compound	symmetry	system	method	volume [Å³/atom]	experiment
cubic TaAs	No. 216	-	SevenNet-l3i5 (machine-learned potential)	24.6	-
MgSnN2	P3m1	at 10 GPa	PET-OMAD-S (machine-learned potential)	13.1	-
cubic ZnS	-	-2% uniaxial strain along [111]	MACE-MPA-0 (machine-learned potential)	20.0	unstrained ZnS (F-43m): volume 19.09 Å³/atom (diffraction)
trigonal ZrTa	No. 164	-	optB86b-vdW	20.2	-